Computed values

The (110) surface of LiRu2Si (space group Fm-3m) was studied in r²SCAN, where its vacuum work function equals 3.60 eV.
tetragonal CdSiO3 (space group I4_1/a) (wavelength: 248, thickness: 2000, diameter: 80, bias: 5, gap: HSE06, bands: semilocal) was studied in HSE06, with r2SCAN's spin-orbit correction, where its computed photodiode Eg equals 4.28 eV.
Within HSE06, tetragonal KTlF2 (space group P4/nmm) is found to have a computed smallest direct gap of 3.98 eV.
CaNd3Sc4Te8 (space group P2/m) (no spin) was studied in r²SCAN, where its D_calc equals 6.06 g/cc and its electronic DOS g(EF) equals 0.616 per eV per atom.
The (311) surface plane of orthorhombic SF4 (space group Fdd2) was studied in r2SCAN+rVV10, where its γ_surf equals 0.10 J m⁻².
CdTe2 (space group Cc) was studied in r2SCAN+rVV10, where its total magnetic moment per atom equals 0.00 μB/atom.
cubic Ba2SnSbO6 (space group Fm-3m) was studied in r2SCAN+rVV10, from the optical spectrum, where its ħω_p (Drude) equals 3.67 eV.
Within r²SCAN, the (11-22) surface plane of hexagonal Sc5Ge3 (space group P6_3/mcm) is found to have a γ_surf of 1.45 J m⁻².
tetragonal Cu2Hg2AsI3 (space group P-4m2) was studied in HSE06, where its computed smallest direct gap equals 0.90 eV and its computed SOC-corrected band gap equals 0.74 eV.
Within HSE06+D3, rhombohedral Li2VTe2 (space group R-3m) is found to have a formation enthalpy of -1.03 eV per atom.
Within r²SCAN, hexagonal CrV3N4 (space group P-6m2) is found to have a D_calc of 6.50 g/cc, an E_compound − E_competing phases of 81 meV/atom, a cohesive energy per atom of 5.73 eV per atom and an electronic DOS g(EF) of 0.37 per eV per atom.
trigonal Hg5CdS6 (space group P31m) was studied in HSE06, where its formation enthalpy equals -0.33 eV per atom.
Within r²SCAN, tetragonal CuAlO2 (space group I-42d) is found to have a mean atomic volume of 10.9 Å3/atom. When CuAlO2 (R-3m) is measured, the volume is 10.04 Å³/atom (diffraction).
Within HSE06, monoclinic Na2ZnSiS4 (space group Pc) is found to have a computed bandgap energy of 4.33 eV.
tetragonal InTaO4 (space group I4_1md) (temperature: 300) was studied in r²SCAN, where its lattice thermal conductivity along the most conductive direction at room temperature (BTE, r2SCAN) equals 11.35 W/(m K), its mean κ_lat at room temperature with no phonon–isotope scattering (r2SCAN phonon BTE) equals 10.05 W/(m K), its r2SCAN BTE 4ph share of heat-carrying phonon scattering at room temperature equals 6.2 %, its phonon mean free path at 50% cumulative lattice thermal conductivity at room temperature (BTE, r2SCAN) equals 38.0 nm, its lattice thermal conductivity along the a axis at room temperature from the Boltzmann transport equation with r2SCAN equals 9.39 W/(m K) and its κph(300 K) parallel to b from the Peierls–Boltzmann equation at the r²SCAN level equals 9.39 W/(m K).
Within r²SCAN, the (0001) surface of In7B6Se6 (space group R-3) is found to have a γ_surf of 0.14 J m⁻².
tetragonal NaPrSeS (space group P4/mmm) was studied in r2SCAN+rVV10, where its mean atomic volume equals 25.5 Å3/atom.
rhombohedral Ba3LaLu2ScO9 (space group R3) was studied in HSE06, where its computed smallest direct gap equals 4.73 eV.
Within r2SCAN+rVV10, the (10-1) surface plane of monoclinic CsNdCuTe3 (space group P2_1/m) is found to have a γ_surf of 0.33 J m⁻².
monoclinic Y2IrO6 (space group P2_1/c) was studied in HSE06, on the structure from r2SCAN, of the electrons alone, at long wavelengths, where its birefringence equals 0.068 and its real part of the refractive index equals 2.264.
The (010) surface plane of monoclinic As4S5 (space group P2_1/m) was studied in r2SCAN+rVV10, where its γ_surf equals 0.21 J m⁻².
Within r²SCAN, trigonal V4C7S8 (space group P-3) is found to have a mean atomic volume of 15.5 Å3/atom.
Within r2SCAN+rVV10, tetragonal ordered Mg0.25Zn0.75S (space group I-42m) is found to have a bulk modulus B of 75 GPa.
Within r²SCAN, the (110) surface of Ag2InAlTe4 (space group I-4) (remark: perhaps lowered by a distortion) is found to have a γ_surf of 0.47 J m⁻².
orthorhombic Ba3CeSe7 (space group Imm2) was studied in r2SCAN+rVV10, where its total magnetic moment per atom equals 0.00 μB/atom.
Within Boltzmann equation in PET-MAD, on a structure that the potential relaxed and DFT didn't, Ba3Zn3V2WO14 (space group P321) (temperature: 300) is found to have a relative weight of the Wigner coherence term in κ_lat at room temperature (BTE with an ML interatomic potential) of 26.79 %, a Γ_4ph/Γ_total of heat-carrying modes (300 K, BTE, ML potential) of 11.2 %, a Λ at κ_cum/κL = 0.5 (MLP-based phonon BTE, 300 K) of 19.0 nm, a BTE-calculated a-axis lattice thermal conductivity κL at room temperature using a machine learning potential (MLP) of 0.96 W/(m K), a lattice contribution to the thermal conductivity along b at room temperature (Boltzmann transport, ML interatomic potential) of 0.96 W/(m K) and a MLIP-based BTE lattice thermal conductivity along c at room temperature of 1.75 W/(m K).
BaCu14O8 (space group P3121) was studied in r2SCANh, where its computed SOC-corrected band gap equals 1.82 eV, its D_calc equals 5.97 g/cc and its E_compound − E_competing phases equals 50 meV/atom.
Within r²SCAN, monoclinic BeCdZn2P4 (space group P2_1) is found to have a computed smallest direct gap of 1.33 eV.
Within AMSET (r2SCAN's bands fitted to HSE06's, with spin-orbit coupling), spinel ZnGa2O4 (space group Fd-3m) (temperature: 300, bands: hse06, carriers: electrons, doping: 19) is found to have an AMSET-predicted Seebeck coefficient α at room temperature for 10¹⁹ cm⁻³ electron doping of -122 μV K⁻¹, a peak n-type thermoelectric power factor S²σ at room temperature from AMSET of 3.8 μW/(cm K²), a peak n-type thermoelectric power factor S²σ at room temperature along the most favorable axis, from AMSET of 3.8 μW/(cm K²), a best-to-worst-axis S²σ ratio at room temperature from AMSET, at the electron concentration that maximizes the best-axis S²σ of 1.0 and a peak n-type ZT at room temperature with an assumed lattice thermal conductivity of 0.11.
trigonal DyLuO2S (space group P3m1) was studied in r²SCAN, where its formation enthalpy equals -3.50 eV per atom.
Within r2SCAN+rVV10, the (010) surface of FeRuTe2Se2 (space group Pm) (no spin) is found to have a γ_surf of 1.30 J m⁻².
Within r2SCAN+rVV10, the (100) surface plane of orthorhombic NO2F (space group Cmcm) is found to have a γ_surf of 0.08 J m⁻².